Calculated properties

Within r2SCAN, AgCrSe2 (Fd-3m) is found to have a theoretical smallest valence-to-conduction band separation at the same k-point of 0.87 eV. As measured, AgCrSe2 (R3m) has a smallest direct gap of 0.84 eV (film, 100 nm, optical absorption edge). NaAgPb2F11 (P-1) was studied in r2SCAN, where its theoretical smallest valence-to-conduction band separation at the same k-point equals 1.11 eV. Within HSE06, Al1 Br6 I1 Pt2 (P-1, #2) is found to have a theoretical smallest valence-to-conduction band separation at the same k-point of 2.22 eV. B1 Li3 O3 (P2/c, #13) was studied in HSE06, where its theoretical smallest valence-to-conduction band separation at the same k-point equals 7.56 eV.